Relaxed structures from a DFT study of Cr on Y's site in Y3Al5O12 (Ia-3d)

They can include metastable forms and reference structures, such as a clean host or a free molecule. Learned potentials proposed many of the starting structures, and made any amorphous part.

A periodic cell (Al20CrO48Y11, charge -2, net moment 5 μB), relaxed in DD-RSH-CAM:
80
Lattice="6.0052 6.0052 -6.0052 6.0052 6.0052 6.0052 6.0052 -6.0052 -6.0052" pbc="T T T"
O 11.573 0.635 -10.28
Al 10.561 0 -9.01
O 13.233 2.582 -8.632
O 9.378 1.206 -8.436
Al 12.013 3.03 -7.501
O 8.425 3.335 -7.228
O 7.81 -0.363 -6.609
O 6.599 -4.207 -6.392
O 11.412 1.811 -6.373
O 12.597 4.222 -6.34
Al 9.018 -1.505 -6.018
Y 9.023 1.492 -6.007
Al 9.009 4.495 -6.035
Y 15.027 4.512 -6.009
Al 6.017 6.004 -5.989
O 6.592 1.782 -5.676
O 7.787 5.626 -5.586
O 10.214 -0.366 -5.406
O 13.815 6.367 -5.408
O 8.417 -2.62 -4.805
O 14.43 2.669 -4.788
O 9.609 3.367 -4.817
Y 6.023 -3.072 -4.481
Al 6.007 2.974 -4.516
Y 11.999 3 -4.499
O 6.379 -0.566 -4.213
O 12.348 0.609 -4.194
O 11.644 5.43 -4.211
O 8.673 1.189 -3.615
O 15.383 4.798 -3.58
O 9.449 7.275 -3.642
O 4.782 2.409 -3.377
O 7.228 3.424 -3.384
O 13.211 8.407 -3.367
Y 4.506 -0.001 -3.006
Al 7.523 -0.001 -3.005
Y 10.509 -0.001 -3.007
Al 3.005 3.003 -2.995
Al 8.999 3.021 -3.006
Cr 7.509 5.99 -3.019
Al 10.46 6.005 -3.005
Y 13.514 6.005 -3.005
Al 8.998 8.987 -3.004
O 4.781 -2.41 -2.633
O 10.807 2.401 -2.64
O 13.211 3.602 -2.644
O 8.674 -1.19 -2.395
O 2.632 1.207 -2.44
O 9.448 4.735 -2.369
O 6.378 0.564 -1.798
O 11.643 6.579 -1.799
O 5.566 5.368 -1.735
Al 12.004 3.012 -1.501
Y 6.023 3.071 -1.529
Y 11.999 9.008 -1.512
O 8.417 2.618 -1.206
O 3.568 3.338 -1.206
O 9.609 8.642 -1.194
O 4.229 -0.373 -0.596
O 10.214 0.365 -0.604
O 7.788 6.383 -0.423
O 11.448 4.205 -0.339
Y 8.993 4.529 -0.072
Al 6.006 0.01 -0.002
Al 9.017 1.504 0.007
Al 6.018 6.006 -0.023
Al 12.011 5.994 -0.004
Al 9.009 7.514 0.024
Y 2.989 1.475 0.066
O 5.442 1.799 0.333
O 6.599 4.205 0.381
O 11.412 10.198 0.361
O 10.235 6.377 0.591
O 9.574 2.666 1.201
Al 5.999 2.992 1.495
O 8.637 4.797 2.434
O 4.802 3.603 2.635
Al 9.01 3.001 2.989
Al 7.493 6.005 3
O 6.342 5.395 4.189

A periodic cell (Al20CrO48Y11, charge -3), relaxed in DD-RSH-CAM with forces of up to 0.13 eV/Å left:
80
Lattice="6.0052 6.0052 -6.0052 6.0052 6.0052 6.0052 6.0052 -6.0052 -6.0052" pbc="T T T"
O 11.578 0.662 -10.301
Al 10.609 -0.013 -9.028
O 13.252 2.471 -8.562
O 9.395 1.188 -8.461
Al 11.995 3.002 -7.482
O 8.429 3.323 -7.25
O 7.803 -0.393 -6.614
O 6.601 -4.207 -6.405
O 11.344 1.797 -6.374
O 12.569 4.204 -6.321
Y 9.006 1.471 -6.057
Al 8.994 -1.535 -6.026
Al 6.012 -0.008 -6.007
Al 11.946 -0.035 -5.999
Al 9.005 4.472 -6.035
Y 15.037 4.487 -5.967
Al 6.029 5.989 -5.964
Al 11.98 6.001 -5.979
O 6.6 1.775 -5.676
O 7.794 5.617 -5.615
O 10.191 -0.394 -5.435
O 13.803 6.363 -5.398
O 14.49 2.613 -4.872
O 9.595 3.3 -4.859
O 8.388 -2.632 -4.8
Y 6.004 -3.09 -4.497
Al 5.98 2.943 -4.521
Y 11.975 2.965 -4.509
O 6.383 -0.601 -4.225
O 12.285 0.592 -4.158
O 11.59 5.459 -4.15
O 9.365 7.276 -3.652
O 8.669 1.149 -3.631
O 15.406 4.781 -3.588
O 4.766 2.388 -3.368
O 7.196 3.322 -3.393
O 13.22 8.405 -3.396
Al 8.949 2.951 -3.062
Al 9.016 -2.988 -3.011
Y 4.485 -0.003 -3.044
Al 7.499 -0.011 -3.012
Y 10.49 -0.01 -2.963
Y 13.5 5.999 -3.028
Al 10.383 6.038 -2.829
O 13.21 3.571 -2.69
O 4.803 -2.429 -2.645
O 10.8 2.371 -2.647
O 2.611 1.195 -2.451
O 9.351 4.621 -2.531
O 8.633 -1.207 -2.419
Cr 8.045 6.377 -2.314
O 6.357 0.537 -1.801
O 5.635 5.365 -1.762
O 11.73 6.619 -1.784
Al 12.006 2.994 -1.529
Y 6.029 3.056 -1.543
Y 12.024 9.017 -1.521
O 8.388 2.586 -1.221
O 3.552 3.324 -1.218
O 9.715 8.795 -1.226
O 4.222 -0.391 -0.587
O 10.2 0.359 -0.6
O 11.443 4.212 -0.4
O 7.635 6.437 -0.319
Y 9.011 4.608 -0.24
Al 9.104 7.438 -0.202
Al 9.005 1.515 0.01
Y 2.983 1.452 0.055
O 5.417 1.782 0.335
O 6.574 4.196 0.361
O 11.43 10.202 0.386
O 10.274 6.377 0.674
O 9.602 2.678 1.181
Al 6.007 2.982 1.472
O 8.627 4.788 2.459
O 4.807 3.601 2.593
Al 9.01 3.003 2.954
Al 7.475 5.99 2.993
Al 9.009 8.971 2.957
O 6.332 5.38 4.197

A periodic cell (Al20CrO48Y11, charge -3, net moment 4 μB), relaxed in DD-RSH-CAM with forces of up to 0.13 eV/Å left:
80
Lattice="6.0052 6.0052 -6.0052 6.0052 6.0052 6.0052 6.0052 -6.0052 -6.0052" pbc="T T T"
O 11.593 0.618 -10.298
Al 10.578 -0.01 -9.029
O 13.226 2.585 -8.639
O 9.448 1.228 -8.462
Al 12.011 3.032 -7.506
O 8.445 3.399 -7.261
O 7.781 -0.439 -6.585
O 6.607 -4.209 -6.389
O 11.434 1.808 -6.386
O 12.593 4.222 -6.343
Y 8.933 1.488 -6.106
Al 9.02 -1.525 -6.004
Al 5.995 -0.033 -5.995
Al 12.013 0.011 -6.038
Al 9.024 4.498 -6.033
Y 15.038 4.5 -5.995
Al 6.025 5.984 -6.01
Al 12.022 6.013 -5.993
O 6.567 1.741 -5.605
O 7.797 5.623 -5.583
O 10.207 -0.372 -5.419
O 13.817 6.364 -5.432
O 8.427 -2.641 -4.794
O 14.431 2.658 -4.783
O 9.598 3.359 -4.822
Y 6.022 -3.083 -4.483
Al 5.989 2.968 -4.504
Y 11.986 3.007 -4.502
O 6.374 -0.6 -4.202
O 12.347 0.606 -4.201
O 11.63 5.435 -4.205
O 8.666 1.174 -3.585
O 15.388 4.798 -3.573
O 9.441 7.26 -3.644
O 4.768 2.412 -3.362
O 7.22 3.414 -3.38
O 13.241 8.424 -3.44
Y 4.504 -0.008 -3.008
Al 7.518 -0.016 -3
Y 10.513 -0.025 -3.02
Al 8.994 2.986 -3.019
Al 15 3.009 -2.991
Cr 7.516 5.896 -3.039
Al 10.44 5.984 -3.004
Al 9.003 8.971 -2.99
Y 13.508 6.082 -2.923
O 4.786 -2.393 -2.642
O 10.804 2.393 -2.638
O 13.206 3.571 -2.639
O 8.674 -1.201 -2.393
O 2.637 1.197 -2.438
O 9.432 4.707 -2.379
O 6.371 0.56 -1.8
O 11.572 6.551 -1.768
O 5.572 5.361 -1.746
Al 12.001 3.003 -1.498
Y 6.017 3.064 -1.529
Y 12.088 8.905 -1.514
O 8.409 2.612 -1.204
O 3.57 3.327 -1.199
O 9.583 8.627 -1.192
O 4.239 -0.364 -0.586
O 10.217 0.358 -0.602
O 7.787 6.371 -0.419
O 11.423 4.188 -0.335
Y 8.99 4.519 -0.076
Al 9.018 1.5 0.005
Al 9.007 7.503 0.029
Y 2.992 1.469 0.068
O 5.438 1.8 0.329
O 6.588 4.21 0.362
O 11.422 10.185 0.362
O 10.224 6.361 0.615
O 9.597 2.664 1.189
Al 5.997 3.002 1.481
O 8.639 4.801 2.408
O 4.809 3.586 2.632
Al 9.019 3.01 2.972
Al 7.495 6.003 2.992
O 6.351 5.416 4.184

A periodic cell (Al20CrO48Y11, charge -3, net moment 4 μB), relaxed in DD-RSH-CAM:
80
Lattice="6.0052 6.0052 -6.0052 6.0052 6.0052 6.0052 6.0052 -6.0052 -6.0052" pbc="T T T"
O 11.586 0.628 -10.299
Al 8.996 -2.988 -8.995
Al 10.578 -0.004 -9.027
O 13.231 2.58 -8.634
O 9.449 1.235 -8.462
Al 12.013 3.035 -7.502
O 8.45 3.404 -7.26
O 7.78 -0.433 -6.582
O 6.607 -4.201 -6.388
O 11.435 1.813 -6.381
O 12.597 4.227 -6.343
Y 8.935 1.491 -6.102
Al 9.021 -1.519 -6.002
Al 5.995 -0.026 -5.996
Al 12.013 0.014 -6.033
Al 9.026 4.507 -6.033
Y 15.044 4.511 -5.996
Al 6.028 5.992 -6.006
O 6.566 1.75 -5.606
O 7.799 5.632 -5.588
O 10.209 -0.368 -5.417
O 13.819 6.37 -5.426
O 8.425 -2.634 -4.793
O 14.431 2.667 -4.782
O 9.595 3.368 -4.821
Y 6.027 -3.077 -4.483
Al 5.99 2.978 -4.503
Y 11.983 3.015 -4.499
O 6.372 -0.592 -4.201
O 12.351 0.61 -4.2
O 11.636 5.44 -4.205
O 8.665 1.183 -3.59
O 15.389 4.805 -3.571
O 9.444 7.268 -3.643
O 4.769 2.418 -3.361
O 7.217 3.423 -3.378
O 13.241 8.433 -3.438
Y 4.505 0.004 -3.001
Al 7.519 -0.005 -3.001
Y 10.51 -0.014 -3.017
Al 8.988 3.004 -3.018
Cr 7.507 6.009 -3.001
Al 10.442 5.989 -3.008
Al 9.009 8.982 -2.991
Y 13.513 6.09 -2.919
O 4.793 -2.389 -2.643
O 10.803 2.4 -2.636
O 13.207 3.583 -2.639
O 8.671 -1.195 -2.395
O 2.637 1.207 -2.437
O 9.435 4.716 -2.376
O 6.374 0.567 -1.798
O 11.572 6.553 -1.769
O 5.571 5.367 -1.741
Al 12.004 3.01 -1.5
Y 6.018 3.073 -1.529
Y 12.086 8.914 -1.514
O 8.409 2.621 -1.201
O 3.571 3.334 -1.199
O 9.585 8.634 -1.192
O 4.242 -0.356 -0.587
O 10.219 0.368 -0.604
O 7.79 6.382 -0.426
O 11.424 4.194 -0.336
Y 8.99 4.527 -0.076
Al 6.02 0.015 0.013
Al 9.018 1.505 0.005
Al 9.008 7.513 0.03
Y 2.992 1.477 0.068
O 5.439 1.806 0.329
O 6.592 4.217 0.365
O 11.426 10.194 0.363
O 10.223 6.367 0.612
O 9.598 2.669 1.189
Al 5.996 3.008 1.481
O 8.643 4.809 2.409
O 4.808 3.591 2.631
Al 9.022 3.014 2.974
Al 7.497 6.009 2.995
O 6.351 5.421 4.183

A periodic cell (Al20CrO48Y11, charge +3), relaxed in DD-RSH-CAM with forces of up to 0.13 eV/Å left:
80
Lattice="6.0052 6.0052 -6.0052 6.0052 6.0052 6.0052 6.0052 -6.0052 -6.0052" pbc="T T T"
O 11.919 0.457 -10.287
Al 10.626 0.05 -9.117
Al 9.021 3.002 -9.002
O 13.214 2.718 -8.643
O 9.488 1.186 -8.437
Al 11.993 3.04 -7.479
O 8.428 3.324 -7.217
O 7.813 -0.373 -6.588
O 6.643 -4.231 -6.376
O 11.484 1.752 -6.372
O 12.539 4.239 -6.3
Al 9.055 -1.495 -5.989
Al 5.994 -0.008 -5.993
Y 9.043 1.466 -6.036
Al 9.087 4.401 -6.021
Y 14.989 4.515 -5.982
Al 11.958 5.992 -5.945
O 6.587 1.778 -5.672
O 10.286 -0.351 -5.452
O 13.77 6.365 -5.366
O 7.738 5.427 -5.285
O 8.502 -2.678 -4.778
O 14.485 2.694 -4.756
O 9.66 3.305 -4.794
Al 5.926 2.972 -4.595
Y 6.061 -2.931 -4.471
Y 12.034 3.012 -4.481
O 6.396 -0.597 -4.196
O 11.533 5.424 -4.165
O 12.348 0.657 -4.067
O 8.617 1.234 -3.584
O 7.276 3.712 -3.572
O 15.487 4.829 -3.571
Cr 7.501 5.496 -3.496
O 8.691 6.672 -3.437
O 13.205 8.411 -3.362
O 4.878 2.436 -3.327
Y 4.506 -0.033 -3.021
Al 7.478 0.039 -2.971
Al 9.075 2.904 -3.001
Al 3.054 3.05 -3.004
Y 13.511 6.011 -2.984
Al 8.899 -2.765 -2.903
Y 10.509 0.063 -2.927
Al 10.392 5.873 -2.932
O 4.764 -2.383 -2.617
O 10.805 2.447 -2.588
O 13.252 3.627 -2.629
O 9.104 4.706 -2.52
O 2.675 1.237 -2.395
O 8.67 -1.075 -2.332
O 6.305 5.544 -2.313
O 6.332 0.596 -1.752
O 11.53 6.562 -1.802
Al 12.048 3.025 -1.479
Y 11.976 8.963 -1.525
Y 6.059 2.855 -1.449
O 8.369 2.614 -1.215
O 3.659 3.398 -1.216
O 9.535 8.629 -1.238
O 4.13 -0.337 -0.554
O 10.216 0.401 -0.538
O 11.409 4.224 -0.37
O 7.806 6.356 -0.274
Al 11.946 -0.014 -0.084
Y 2.949 1.541 -0.138
Al 8.97 1.509 0.037
Al 9.026 7.52 0.05
Y 8.952 4.522 0.08
Al 6.115 6.092 0.246
O 6.513 4.216 0.339
O 11.359 10.204 0.314
O 5.348 1.776 0.408
O 10.25 6.377 0.632
O 9.61 2.62 1.235
Al 5.958 3.006 1.521
O 8.619 4.798 2.418
O 4.728 3.546 2.664
Al 7.534 6.022 3.052
O 6.396 5.412 4.249

A periodic cell (Al20CrO48Y11, charge +3), relaxed in DD-RSH-CAM with forces of up to 0.11 eV/Å left:
80
Lattice="6.0052 6.0052 -6.0052 6.0052 6.0052 6.0052 6.0052 -6.0052 -6.0052" pbc="T T T"
O 11.892 0.469 -10.126
Al 10.485 0.033 -9.095
Al 9.006 3.006 -9.002
O 13.242 2.641 -8.644
O 9.41 1.196 -8.425
Al 12.01 3.017 -7.485
O 8.423 3.337 -7.215
O 7.817 -0.382 -6.57
O 11.461 1.768 -6.355
O 6.601 -4.254 -6.325
O 12.571 4.232 -6.329
Al 9.055 -1.508 -5.985
Al 6.007 -0.008 -5.988
Y 9.025 1.475 -6.016
Al 9.059 4.436 -6.018
Y 14.98 4.514 -5.976
Al 11.989 5.99 -5.975
Al 12.091 0.092 -5.775
O 6.591 1.78 -5.658
O 10.274 -0.351 -5.449
O 13.783 6.391 -5.411
O 7.758 5.488 -5.328
O 8.506 -2.701 -4.771
O 14.454 2.666 -4.762
O 9.633 3.344 -4.78
Al 5.953 2.977 -4.559
Y 6.059 -2.924 -4.461
Y 12.044 3.018 -4.481
O 6.389 -0.603 -4.193
O 11.626 5.39 -4.179
O 12.349 0.647 -4.078
O 8.623 1.227 -3.598
O 15.399 4.814 -3.604
O 7.253 3.672 -3.509
Cr 7.503 5.538 -3.458
O 8.994 6.7 -3.523
O 13.201 8.43 -3.371
O 4.84 2.419 -3.342
Y 4.504 -0.025 -3.014
Al 7.49 0.034 -2.985
Al 9.033 2.922 -3.042
Al 3.024 3.019 -3.004
Al 10.534 5.902 -2.955
Y 13.514 6.007 -2.988
Al 8.927 -2.786 -2.898
Y 10.509 0.06 -2.929
O 4.776 -2.405 -2.621
O 10.783 2.463 -2.599
O 13.24 3.583 -2.604
O 9.131 4.869 -2.509
O 2.66 1.216 -2.381
O 8.668 -1.089 -2.342
O 6.014 5.472 -2.277
O 6.348 0.608 -1.772
O 11.61 6.575 -1.795
Y 6.04 2.857 -1.473
Al 12.026 3.001 -1.464
Y 11.993 8.984 -1.514
O 8.411 2.669 -1.239
O 3.658 3.395 -1.222
O 9.556 8.644 -1.222
O 4.169 -0.353 -0.569
O 10.235 0.391 -0.526
O 11.403 4.225 -0.372
O 7.775 6.357 -0.346
Y 2.967 1.515 -0.129
Al 8.992 1.526 0.011
Al 9.009 7.515 0.028
Y 8.954 4.534 0.091
O 6.506 4.223 0.314
O 5.35 1.767 0.406
O 11.383 10.219 0.353
O 10.237 6.373 0.611
O 9.616 2.617 1.236
Al 5.957 3.01 1.508
O 8.624 4.801 2.414
O 4.738 3.545 2.664
Al 7.523 6.01 3.05
O 6.389 5.397 4.242
Al 5.98 5.953 5.939

A periodic cell (Al20CrO48Y11, charge +3), relaxed in HSE06 with forces of up to 0.18 eV/Å left:
80
Lattice="6.0052 6.0052 -6.0052 6.0052 6.0052 6.0052 6.0052 -6.0052 -6.0052" pbc="T T T"
O 11.941 0.494 -10.123
Al 10.627 -0.008 -8.955
Al 9.023 2.972 -9.008
O 13.271 2.681 -8.517
O 9.453 1.191 -8.403
Al 11.871 3.062 -7.409
O 8.426 3.337 -7.218
O 7.776 -0.382 -6.608
O 11.37 1.768 -6.364
O 6.617 -4.233 -6.345
O 12.57 4.229 -6.316
Al 8.991 -1.52 -5.997
Al 11.943 -0.032 -6.008
Y 8.981 1.48 -6
Al 9.055 4.446 -6.009
Y 15.011 4.529 -5.971
Al 11.977 6.012 -5.97
O 6.593 1.787 -5.653
O 10.216 -0.384 -5.419
O 7.777 5.516 -5.356
O 13.787 6.362 -5.38
O 8.433 -2.677 -4.761
O 14.472 2.694 -4.763
O 9.631 3.346 -4.766
Al 5.966 3.007 -4.551
Y 6.013 -2.934 -4.534
Y 12.024 3.015 -4.476
O 6.378 -0.626 -4.218
O 12.424 0.601 -4.25
O 11.558 5.416 -4.18
O 8.627 1.22 -3.587
O 15.468 4.817 -3.569
O 8.928 6.932 -3.584
O 7.227 3.737 -3.488
O 4.842 2.401 -3.352
Cr 7.505 5.619 -3.435
O 13.243 8.384 -3.371
Al 9.058 -2.918 -2.991
Y 4.508 0.002 -2.992
Al 7.48 0.017 -2.997
Y 10.517 0.021 -2.997
Al 3.039 3.031 -2.98
Al 9.032 2.969 -2.99
Al 10.383 5.968 -2.974
Y 13.511 6.001 -2.996
O 4.799 -2.397 -2.659
O 10.804 2.397 -2.622
O 13.239 3.613 -2.632
O 8.62 -1.211 -2.39
O 2.65 1.217 -2.397
O 9.129 4.82 -2.4
O 5.96 5.441 -1.876
O 6.359 0.605 -1.772
O 11.556 6.599 -1.805
Y 6.031 2.97 -1.486
Al 12.034 2.991 -1.496
Y 12.039 8.986 -1.518
O 8.384 2.628 -1.216
O 3.637 3.377 -1.2
O 9.615 8.621 -1.247
O 4.184 -0.369 -0.605
O 10.233 0.373 -0.574
O 11.382 4.202 -0.382
O 7.739 6.492 -0.274
Y 2.975 1.489 -0.043
Al 8.991 1.492 0.006
Al 11.998 5.998 -0.017
Y 8.986 4.466 0.059
Al 9.139 7.587 0.077
O 11.379 10.225 0.329
O 5.353 1.778 0.39
O 6.597 4.206 0.363
O 10.229 6.343 0.616
O 9.652 2.607 1.21
Al 6.02 2.978 1.497
O 8.654 4.772 2.389
O 4.789 3.546 2.633
Al 7.542 5.994 2.998
O 6.38 5.412 4.194
Al 6 5.983 5.952

A periodic cell (Al20CrO48Y11, charge +2, net moment 1 μB), relaxed in HSE06:
80
Lattice="6.0052 6.0052 -6.0052 6.0052 6.0052 6.0052 6.0052 -6.0052 -6.0052" pbc="T T T"
O 12.026 0.707 -9.866
Al 9.016 -2.983 -9.01
Al 10.616 0 -8.964
O 13.254 2.404 -8.526
O 9.428 1.193 -8.416
Al 11.956 3.037 -7.468
O 8.425 3.341 -7.244
O 7.779 -0.371 -6.624
O 6.584 -4.22 -6.361
O 11.385 1.777 -6.386
O 12.605 4.229 -6.356
Al 8.986 -1.512 -6.01
Al 11.986 0 -6.003
Y 8.993 1.507 -6.041
Al 9.029 4.49 -6.035
Y 15.025 4.545 -5.98
Al 11.986 6.008 -5.996
O 6.552 1.765 -5.715
O 7.794 5.617 -5.563
O 10.214 -0.369 -5.428
O 13.794 6.382 -5.401
O 8.392 -2.654 -4.781
O 14.43 2.665 -4.804
O 9.639 3.371 -4.802
Al 5.898 2.932 -4.596
Y 6.025 -2.955 -4.512
Y 12.023 3.017 -4.514
O 12.397 0.61 -4.268
O 6.352 -0.593 -4.23
O 11.566 5.419 -4.205
O 8.581 1.265 -3.625
O 15.467 4.825 -3.605
O 7.276 3.276 -3.482
O 4.784 2.394 -3.366
O 9.099 7.163 -3.442
O 13.232 8.394 -3.381
Al 3.023 -3.016 -3.016
Al 9.019 -2.931 -2.987
Y 4.487 -0.008 -3
Al 7.471 0.019 -3.007
Y 10.51 0.009 -3.04
Al 9.082 3.028 -2.997
Al 10.393 5.964 -2.996
Y 13.506 6.01 -3.014
O 4.814 -2.385 -2.656
Cr 7.488 6.485 -2.67
O 10.808 2.42 -2.646
O 13.234 3.622 -2.65
O 8.644 -1.165 -2.422
O 2.618 1.217 -2.406
O 9.106 4.859 -2.435
O 6.359 0.623 -1.788
O 5.871 5.397 -1.835
O 11.568 6.586 -1.827
Y 6.008 2.948 -1.475
Al 12.026 3.008 -1.505
Y 12.02 9.003 -1.546
O 8.428 2.633 -1.216
O 3.623 3.381 -1.219
O 9.652 8.713 -1.215
O 7.785 6.507 -0.773
O 4.223 -0.36 -0.63
O 10.279 0.374 -0.529
O 11.374 4.215 -0.393
Y 2.948 1.47 -0.048
Al 9.025 1.504 0.008
Y 8.981 4.495 -0.004
Al 11.976 5.995 -0.042
Al 9.042 7.57 -0.027
O 5.366 1.792 0.381
O 6.625 4.227 0.357
O 11.439 10.257 0.372
O 10.165 6.366 0.576
O 9.653 2.629 1.213
Al 6.016 3.001 1.491
O 8.648 4.785 2.372
O 4.774 3.578 2.605
Al 7.518 6.003 2.955
O 6.337 5.387 4.121
Al 6.097 5.961 5.875

A periodic cell (Al20CrO48Y11, charge -3, net moment 4 μB), relaxed in HSE06 with forces of up to 0.11 eV/Å left:
80
Lattice="6.0052 6.0052 -6.0052 6.0052 6.0052 6.0052 6.0052 -6.0052 -6.0052" pbc="T T T"
O 11.596 0.63 -10.297
Al 8.997 -2.996 -8.996
Al 10.58 -0.008 -9.028
O 13.23 2.55 -8.633
O 9.445 1.228 -8.447
Al 12.01 3.023 -7.504
O 8.429 3.399 -7.261
O 7.779 -0.441 -6.6
O 6.621 -4.213 -6.392
O 11.415 1.803 -6.383
O 12.607 4.222 -6.349
Y 8.943 1.488 -6.095
Al 9.022 -1.525 -6.003
Al 12.013 0.011 -6.036
Al 9.024 4.497 -6.028
Y 15.036 4.499 -5.995
Al 6.023 5.983 -6.009
Al 12.022 6.012 -5.994
O 6.583 1.741 -5.607
O 7.791 5.618 -5.554
O 10.213 -0.376 -5.405
O 13.814 6.367 -5.415
O 8.412 -2.637 -4.789
O 14.417 2.654 -4.78
O 9.614 3.359 -4.818
Y 6.029 -3.08 -4.482
Al 5.99 2.973 -4.506
Y 11.988 3.007 -4.502
O 6.377 -0.614 -4.207
O 12.355 0.618 -4.204
O 11.631 5.419 -4.21
O 9.431 7.257 -3.653
O 8.662 1.179 -3.605
O 15.393 4.796 -3.585
O 4.769 2.397 -3.366
O 7.225 3.445 -3.388
O 13.241 8.409 -3.44
Y 4.505 -0.007 -3.005
Al 7.517 -0.014 -3.002
Y 10.513 -0.022 -3.019
Al 8.994 2.988 -3.02
Cr 7.505 5.915 -3.03
Al 10.439 5.983 -3.011
Al 9.003 8.97 -2.987
Y 13.51 6.07 -2.933
O 4.785 -2.382 -2.639
O 10.8 2.38 -2.634
O 13.211 3.589 -2.635
O 8.666 -1.205 -2.381
O 2.636 1.2 -2.421
O 9.425 4.711 -2.371
O 6.374 0.578 -1.798
O 11.571 6.562 -1.771
O 5.576 5.353 -1.744
Al 12.002 3.004 -1.498
Y 6.024 3.063 -1.531
Y 12.077 8.914 -1.514
O 8.396 2.608 -1.207
O 3.587 3.328 -1.202
O 9.603 8.625 -1.196
O 4.24 -0.368 -0.602
O 10.221 0.362 -0.617
O 7.787 6.378 -0.451
O 11.409 4.191 -0.338
Y 8.984 4.521 -0.074
Al 9.02 1.498 0.005
Al 11.998 5.973 0.007
Al 9.008 7.506 0.025
Y 2.986 1.468 0.065
O 5.422 1.797 0.329
O 6.602 4.214 0.369
O 11.407 10.189 0.362
O 10.226 6.365 0.625
O 9.61 2.66 1.192
Al 5.991 3 1.482
O 8.637 4.798 2.392
O 4.801 3.598 2.63
Al 9.019 3.007 2.974
Al 7.496 6.002 2.995
O 6.355 5.398 4.189

A periodic cell (Al20CrO48Y11, charge +3), relaxed in DD-RSH-CAM with forces of up to 0.14 eV/Å left:
80
Lattice="6.0052 6.0052 -6.0052 6.0052 6.0052 6.0052 6.0052 -6.0052 -6.0052" pbc="T T T"
O 11.893 0.36 -10.157
Al 9.045 -2.964 -9.008
Al 9.039 2.988 -8.994
Al 10.596 -0.017 -8.947
O 13.27 2.59 -8.624
O 9.443 1.19 -8.411
Al 12.015 3.018 -7.487
O 8.44 3.35 -7.206
O 7.784 -0.363 -6.602
O 11.426 1.777 -6.374
O 6.62 -4.244 -6.331
O 12.576 4.227 -6.327
Al 9.002 -1.496 -6.011
Al 11.949 -0.009 -5.976
Y 8.996 1.501 -6.009
Al 9.084 4.448 -6
Y 14.996 4.549 -5.98
Al 11.978 6.001 -5.975
O 6.567 1.784 -5.673
O 10.22 -0.359 -5.455
O 13.78 6.367 -5.379
O 7.839 5.527 -5.304
O 8.467 -2.652 -4.783
O 14.5 2.69 -4.776
O 9.632 3.352 -4.752
Al 5.939 2.987 -4.574
Y 6.082 -2.935 -4.473
Y 12.032 3.002 -4.497
O 6.396 -0.593 -4.201
O 12.404 0.589 -4.227
O 11.554 5.399 -4.179
O 8.62 1.264 -3.591
O 15.449 4.818 -3.56
O 8.851 6.768 -3.648
O 7.181 3.734 -3.497
O 4.839 2.417 -3.354
Cr 7.353 5.541 -3.4
O 13.22 8.41 -3.362
Y 4.517 -0.03 -2.991
Al 7.485 0.068 -2.983
Y 10.527 0.064 -2.974
Al 9.061 2.957 -2.973
Y 13.514 6.01 -3
Al 8.928 -2.751 -2.944
Al 10.427 5.828 -2.929
O 4.807 -2.41 -2.638
O 10.815 2.422 -2.607
O 13.241 3.591 -2.63
O 8.671 -1.071 -2.36
O 2.656 1.217 -2.414
O 9.116 4.784 -2.368
O 5.982 5.455 -1.905
O 6.349 0.617 -1.764
O 11.548 6.559 -1.81
Y 6.033 2.947 -1.465
Al 12.045 2.991 -1.477
Y 12.014 8.993 -1.535
O 9.58 8.636 -1.266
O 8.391 2.609 -1.209
O 3.631 3.398 -1.219
O 4.183 -0.348 -0.598
O 10.236 0.384 -0.533
O 11.415 4.203 -0.365
O 7.771 6.474 -0.285
Y 2.959 1.527 -0.141
Al 8.991 1.493 0.028
Al 12.009 5.99 -0.005
Y 9.017 4.442 0.069
Al 9.161 7.599 0.061
O 11.399 10.212 0.305
O 5.353 1.779 0.4
O 6.567 4.212 0.365
O 10.231 6.349 0.604
O 9.629 2.609 1.225
Al 5.981 2.996 1.511
O 8.654 4.782 2.401
O 4.742 3.556 2.643
Al 7.535 5.998 2.992
O 6.391 5.437 4.21
Al 5.984 5.982 5.945
